Calculated properties

WC run on rhombohedral Mo2N [R-3m], (10-11) surface plane, film thickness 9.8 Å finished: density of states within about 0.2 eV of the Fermi level = 0.655 states/eV per atom
GGA-PBE run on Hf2S5SeZr, 2D form finished: ionization energy = 6.08 eV
GGA-PBE run on tetragonal Cl4K2Pd [P4/mmm] finished: theoretical band gap = 1.52 eV; vs lab value: optical gap = 1.83 eV (single crystal, 8 K, optical absorption)
GGA-PBE run on SrGa2H2 [P-3m1], (11-20) surface, 4.4 Å film finished: ionization energy = 3.47 eV
GGA-PBEsol run on Ni2AuSn [Fm-3m] finished: density of states within about 0.4 eV of the Fermi level = 0.515 states/eV per atom
GGA-PBEsol run on GeSiN2O [Cm], In substituting for Si, 1 in 6 finished: theoretical widest gap near the Fermi level = 2.954 eV, theoretical gap between filled and empty levels = 0.000 eV
GGA-PBEsol run on tetragonal GeN4Si2 [I-42d], vanadium incorporated on the germanium sublattice, site fraction 1/4 finished: theoretical widest gap near the Fermi level = 1.393 eV, theoretical gap between filled and empty levels = 0.039 eV
GGA-PBEsol run on cubic CdPbPt [F-43m], (110) surface plane, film thickness 6.9 Å finished: work function = 4.33 eV
rev-vdW-DF2 run on trigonal SeSiZn3 [P3m1], 2D form, 3 ML finished: cleavage energy = 0.37 J/m2
GGA-PBEsol run on B1 SbTh, (001) surface plane, film thickness 9.4 Å finished: surface energy = 0.73 J/m2
GGA-PBE run on body-centered cubic Mo, (001) surface plane, film thickness 11.0 Å finished: density of states within about 0.2 eV of the Fermi level = 0.964 states/eV per atom
GGA-PBEsol run on In4GaP5 [Cm], neutral Ga interstitial, 30-atom cell finished: largest shift of a host atom = 0.093 Å
PBEsol0 run on Mg2ZnO3 [Immm], (001) surface, 9.1 Å film finished: theoretical smallest direct gap = 3.508 eV
r²SCAN run on cubic B6Y [Pm-3m], neutral carbon in an interstitial position, supercell of 28 atoms, under yttrium-rich conditions (remark: doubtful: it includes the strain energy of another functional's geometry) finished: defect formation energy = 3.69 eV
MACE-MPA-0 (machine-learned potential) run on hexagonal N6Nb4TaV [P-6] finished: elastic Debye temperature = 467.9 K
LDA run on GaTe [R3m] (remark: doubtful: the gap is so narrow that the bands may be crossed or inverted) finished: theoretical smallest direct gap = 0.278 eV; vs lab value: GaTe (P63/mmc): smallest direct gap = 1.45 eV (film, optical transmission)
PBE+D3 run on MgCuO3 [R-3] finished: theoretical band gap = 0.00 eV
r²SCAN+D3(BJ) run on quartz (O2Si) [P3221], (0001) surface plane, film thickness 9.1 Å finished: ionization energy = 8.70 eV; vs lab value: O2Si (amorphous): ionisation energy = 9.4 eV
optB88-vdW+U run on rhombohedral ordered MnS0.5Se0.5 [R-3m], antimony incorporated on the selenium sublattice, site fraction 1/7 finished: theoretical widest gap near the Fermi level = 0.959 eV, theoretical gap between filled and empty levels = 0.000 eV
PBE0@PBE run on monoclinic ordered W0.5Mo0.5Se2 [C2/m], 2D form, 1-layer-thick film finished: ionization energy = 5.73 eV
PET-OMat-S (machine-learned potential) run on rhombohedral ordered Sn0.5Si0.5C [R3m] finished: volume = 13.4 Å³/atom
HSE06@PBE run on BiSb3Se2Te4, sheet finished: electron affinity = 4.11 eV
GGA-PBEsol run on cubic Fe3Sn [Fm-3m] finished: density of states within about 0.2 eV of the Fermi level = 0.845 states/eV per atom, mean Fermi velocity = 3.367 10⁵ m/s, spin polarisation near the Fermi level = -33.82 %, shear modulus (Hill average) = 50.09 GPa, Young's modulus (Hill average) = 137.0 GPa, elastic constant C11 = 188.5 GPa
LAK run on cubic HLi [Fm-3m], (110) surface plane, film thickness 5.6 Å (remark: doubtful: it includes the strain energy of another functional's geometry) finished: surface energy = 0.75 J/m2